Simulation summary

When Ca2SrWO6 (space group C2/m) is calculated with DFT (PBEsol) (remark: without LO-TO splitting), the top optical phonon is 794 cm-1.
We ran HSE06+D3(BJ) on Si3GeS6Se2 (space group P1) and found that its volume is 24 Å³/atom.
We ran HSE06 hybrid DFT on ordered Sn0.375Si0.625 (space group I-42m) (remark: without LO-TO splitting) and found that its top optical phonon is 463 cm-1.
We ran DFT (PBEsol) on ordered K1.5Na0.5S2O5 (space group Pm) and found that its volume is 17 Å³/atom.
When LaCuZn2Ge (space group Fmm2) is calculated with HSE12s, the calculated band gap is 0.0 eV.
When PbZn3Te2Se2 (space group Cmm2) is calculated with PBEsol+D3, the mean electron mass is 0.24 m_e.
When 3R-tungsten disulphide (at p = 1.5 GPa) is calculated with rev-vdW-DF2, the lattice constant a is 3.163 Å, the lattice constant c is 18.11 Å, the density is 7.874 g/cm³, the mean distance to the nearest neighbour is 2.412 Å, the shortest distance from W to its first shell of neighbours is 2.412 Å and the longest distance from W to its first shell of neighbours is 2.413 Å. In experiments on WS2 (3R, R3m) at ambient pressure, the density is 7.73 g/cm³. In experiments on WS2 (rhombohedral, R3m) at ambient pressure, a = 3.162, c = 18.5 Å.
When CaYAg2Ga4 (space group Amm2) is calculated with HSE06 hybrid DFT (remark: doubtful: it includes the strain energy of another functional's geometry), the energy of formation is -0.5 eV/atom.
We ran HSEsol on Ba6HfO8 (space group Fm-3m) (at p = 1 GPa) and found that its calculated smallest direct gap is 3.786 eV.
When ordered PbSbO2Br0.5Cl0.5 (space group Amm2) is calculated with r2SCAN meta-GGA, the volume is 20 Å³/atom.
When černýite (CCdTS) is calculated with PET-MAD-S 1.6 (machine-learned potential) (remark: without LO-TO splitting), the top optical phonon is 330 cm-1.
We ran rSCAN on tantalum monocarbide (space group P-62m) and found that its density of states within about 0.4 eV of the Fermi level is 0.503 states/eV per atom.
When ordered Mg1.5Zn0.5GeO4 (space group R-3m) is calculated with rigid-ion Morse (force field), the shear modulus (Hill average) is 86.42 GPa, the Young's modulus (Hill average) is 222.3 GPa, the elastic constant C11 is 298.4 GPa, the elastic constant C12 is 117.9 GPa, the elastic constant C13 is 102.4 GPa and the elastic constant C33 is 316.8 GPa.
When Cu3Au-type TiIr3 ((111)-plane biaxial strain: +2%) is calculated with r2SCAN meta-GGA, the lattice constant a is 3.891 Å, the density is 17.62 g/cm³, the mean distance to the nearest neighbour is 2.724 Å, the shortest distance from Ir to its first shell of neighbours is 2.724 Å, the longest distance from Ir to its first shell of neighbours is 2.777 Å and the strain normal to the (111) plane is -0.936 %. In experiments on unstrained TiIr3 (AuCu3 type, Pm-3m), a = 3.858 Å.
We ran DFT-LDA on Hf3LiAl2 (space group P4/mmm) and found that its energy of formation is -0.1 eV/atom.
We ran PET-MAD-S 1.6 (machine-learned potential) on HfNiGe (space group Pnma) and found that its volume is 15 Å³/atom.
We ran DFT-LDA on TaWN2 (space group Cmc21) and found that its energy of formation is -1.1 eV/atom.
When Cd2YSi2 (space group I4/mmm) is calculated with r2SCAN meta-GGA, the energy of formation is -0.2 eV/atom.
We ran r2SCAN meta-GGA on KAlO2 (space group P-3m1) and found that its volume is 11 Å³/atom. In experiments on KAlO2 (Pbca), the volume is 14.35 Å³/atom (300 K, diffraction).
We ran HSE06 hybrid DFT on Cr2MoSi (space group Ama2) and found that its energy of formation is 0.2 eV/atom.
When vanadium monoselenide (space group P63/mmc) (-2% [0001] uniaxial strain) is calculated with DFT (PBEsol) (remark: not the ground state), the lowest optical phonon at the zone centre (negative if imaginary) is 146.6 cm⁻¹.
We ran PBEsol on HSE06 bands + SOC on rutile stannic oxide (space group P42/mnm) (+3.6% [001] uniaxial strain) and found that its electron mobility at 300 K (mean over directions) is 414.9 cm²/(V s), its electron mobility at 300 K (along the stress) is 522.5 cm²/(V s) and its electron mobility at 300 K (across the stress, on average) is 361.1 cm²/(V s). Experiment gives unstrained SnO2 (rutile, P42/mnm) an electron mobility of 240 cm²/(V s) (single crystal, 300 K, Hall mobility).
We ran LAK on Cr2TiNbHf2N6 (space group C2) and found that its density of states within about 0.4 eV of the Fermi level is 0.334 states/eV per atom, its spin polarisation near the Fermi level is 19.48 % and its largest spin moment on one atom is 2.933 μB.
We ran r2SCAN meta-GGA on ordered BaMg1.5Cd0.5Sb2 (space group C222) and found that its hole mass (harmonic mean over directions) is 0.298 m_e, its highest zone-centre vibration of the computed cell is 286.6 cm⁻¹ and its energy of mixing from BaMg2Sb2 and BaCd2Sb2 in the I4/mmm structure is -4.546 meV/atom.